DFT results

## NiSi2P3 (space group Imm2), +1% uniaxial strain along [100]
DFT (LDA) results
volume: 16.7 Å³/atom

## LaTaO4 (space group Cmc21), -3% biaxial strain in the (100) plane
SG4 results
volume: 12.9 Å³/atom
lab value: unstrained LaTaO4 (Cmc21): volume 13.61 Å³/atom (diffraction)